Simulation summary

Ba2 O6 Sb1 Ta1 (space group #123) | DFT (r2SCAN) | formation energy -2.7 eV/atom
In3GaN4 (space group Cm) | hybrid DFT (HSE06) | calculated smallest direct gap 1.174 eV
O1 Sn1 (space group #129), at the lattice parameters of PbO | rev-vdW-DF2 | shear modulus (Hill average) 16.76 GPa | Young's modulus (Hill average) 37.85 GPa | elastic constant C11 54.97 GPa | elastic constant C12 46.00 GPa | elastic constant C13 1.32 GPa
Sb2 Se1 Te2 (space group #160), [1-100] axis strained uniaxially by -0.5% | hybrid DFT (HSE06) | calculated band gap 0.3 eV; vs measured: unstrained Sb2 Se1 Te2 (R-3m): band gap 0.34 eV (296 K, optical transmission)
CaMn4O8 (space group R-3m) | SevenNet-l3i5 (machine-learned potential) | volume 14 Å³/atom
Si1 Sn3 (space group #115), (100)-plane biaxial strain: -1.5% | GFN1-xTB (tight binding) | energy relative to the unstrained cell 3.226 meV/atom | mean in-plane stress, positive in tension -1.167 GPa
C5 Hf2 Nb2 V1 (space group #160), at 3 gigapascals | DFT (PBEsol) | change in volume -1.003 %
PbSe, sheet | HSE06@PBE | electron affinity 3.0 eV
N6 Ta5 (space group #193), (10-10) plane strained biaxially by +4.5%, remaining dimensions unchanged | MACE-MPA-0 (machine-learned potential) | energy relative to the unstrained cell 93.50 meV/atom | mean in-plane stress, positive in tension 27.37 GPa
O6 Sn2 Ti1 Zr1 (space group #25), under uniaxial strain of +3% in the [001] direction, other dimensions fixed | optB88-vdW (remark: doubtful) | hole mass (harmonic mean over directions) 0.602 m_e
Mg2 Nb1 O6 Y1 (space group #9) | MACE-MPA-0 (machine-learned potential) | shear modulus (Hill average) 32.85 GPa | Young's modulus (Hill average) 88.63 GPa | Poisson's ratio (Hill average) 0.349 | longitudinal speed of sound in a polycrystal 5.954 km/s | transverse speed of sound in a polycrystal 2.867 km/s | elastic Debye temperature 402.4 K
Ba2 Ge1 Se4 Sn1, free-standing 2D crystal, at the lattice parameters of Ba2SnGeS4 | HSE06@PBE (remark: doubtful) | ionization energy 2.8 eV